BiMn2VO7 [Cm], -1% biaxial strain in the (001) plane / PBE+U / highest spin magnetic moment among all atomic sites: 3.840 μB
rhombohedral Li$_4$MnCo$_3$O$_8$ [#166] / DFT-HSE06 / highest spin magnetic moment among all atomic sites: 1.962 μB
LiNbO3-type manganese metastannate, +2% isotropic strain within the (0001) plane / DFT-PBEsol (remark: doubtful: differences from other cells or methods may come from unequal k-meshes, smearings or other settings) / highest spin magnetic moment among all atomic sites: 3.933 μB
orthorhombic Fe$_2$OSe [#65], (001) biaxial strain, ε$_∥$ = +2%, ε$_⊥$ = 0 / optB86b-vdW+U / highest spin magnetic moment among all atomic sites: 3.524 μB
BaMnSb2 [I4/mmm], -1.5% uniaxial strain along [110] / DFT-r2SCAN / highest spin magnetic moment among all atomic sites: 4.145 μB / elastic strain energy: 1.298 meV atom⁻¹ / uniaxial stress (+ tensile, − compressive): -0.967 GPa; vs observed: BaMnSb2 (I4/mmm): ordered moment = 3.95 μB (for Mn, at 4 K, by neutron diffraction, on a single crystal)
Sr2Fe2O5 [Ima2], spins alternating (100) planes / DFT-PBEsol / highest spin magnetic moment among all atomic sites: 3.598 μB / total energy with respect to the ferromagnetically initialised solution: -104.7 meV per Fe atom; vs observed: Sr2Fe2O5 (Pnma): ordered moment = 4.5 μB (for Fe, 77 K)
tetragonal YTlNi$_2$F$_8$ [#97] / DFT-r2SCAN / highest spin magnetic moment among all atomic sites: 1.770 μB
monoclinic TlNiFeF$_6$ [#15] / DFT-r2SCAN / highest spin magnetic moment among all atomic sites: 4.260 μB